DFT results

formula; space group; case; method; result; experimental value
cubic cadmium sulphide; F4̄3m, no. 216; pressure: 4 GPa; Stillinger-Weber (force field); cell volume per atom 23.4 Å³/atom; CdS (F-43m) at ambient pressure: volume 24.81 Å³/atom (diffraction)
Ga3As2Sb; I-4m2; -; DFT-HSE06; theoretical energy gap 0.90 eV; -
BN; P-6m2; -; HSE06@PBE; theoretical energy gap 5.63 eV; optical gap 6.04 eV (deep-UV cryogenic micro-photoluminescence of the exciton)
MoZr₃N₄; P6̄m2, no. 187; -; DFT-PBE; electronic density of states near the Fermi level (within about 0.2 eV) 0.551 states/eV per atom; -